With PET-MAD-S 1.6 (machine-learned potential), we obtain for tetragonal N₅Y₄Zr (No. 87) a V/N of 14 A^3/atom.
With PBEsol, we obtain for rhombohedral Co₃FeSc₂ (No. 166) (remark: doubtful: two programs disagree under PBEsol) a net spin moment of 0.6 Bohr magnetons per atom.
Calculations on FeRuPtAu5 (Pmm2) with SevenNet-0 (machine-learned potential) (remark: doubtful: it relaxed to a cell whose proportions differ from the given one's by over 8%) yield a B0 of 135 GPa.
With HSE06, we obtain for tetragonal Ge₂Ni₂U (No. 139) ((100) in-plane biaxial strain of +3%, no out-of-plane cell relaxation) a net spin moment of 0.0 Bohr magnetons per atom.
Calculations on trigonal AlAs₃Ga₅N₃ (No. 156) (-2.4% biaxial strain parallel to (0001)) with BEEF-vdW yield a N(E) within ~0.4 eV of EF of 0.131 states/eV per atom.
In experiments on unstrained CV2 (Pbcn), the volume is 10.99 Å³/atom (diffraction). Calculations on CV2 (P-3m1) (+2% biaxial strain in the (11-20) plane) with PET-OMAD-S (machine-learned potential) yield a V/N of 11 A^3/atom.
With PBEsol, we obtain for orthorhombic CrCu₃ (No. 59) (-2% biaxial strain parallel to (001)) a computed electronic band gap of 0.0 eV.
With AM05, we obtain for SrLaAgS2Se (Cmcm) an electron effective mass of 1.11 mₑ.